[PBE] tetragonal Nb1 W7 in P-4m2, No. 115: DOS near E_F (about ±0.2 eV) = 0.462 states/eV per atom
[SevenNet-0 (machine-learned potential)] Sr2PdZnO4 in P4/mmm (remark: without LO-TO splitting): highest Γ-point phonon frequency = 655 cm⁻¹
[LDA] PdBi in P63/mmc: mean atomic volume = 21.4 A^3/atom; vs observed: volume = 22.04 Å³/atom (diffraction)
[RPBE] hexagonal Al2 Ta1 in P6/mmm, No. 191: DOS near E_F (about ±0.2 eV) = 0.679 states/eV per atom, average Fermi velocity = 3.914 10⁵ m/s
[PBEsol] hexagonal Al1 C1 Ta1 Ti1 in P-6m2, No. 187 (remark: doubtful: it includes the strain energy of another functional's geometry): heat of formation = -0.67 eV/atom
[PBEsol] HfMoS4, sheet, +0.75% biaxial strain in its plane: workfunction = 6.21 eV
[PET-OMat-S (machine-learned potential)] CuPt-ordered InGaP2 (remark: without LO-TO splitting): highest Γ-point phonon frequency = 339 cm⁻¹; vs observed: InGaP2 (alloy, F-43m): highest zone-centre phonon = 372 cm⁻¹ (infrared transmission)
[HSE06@PBE] Ga4Al2SbPAs4 in C2, +1% biaxial strain in the (001) plane: computed bandgap = 1.23 eV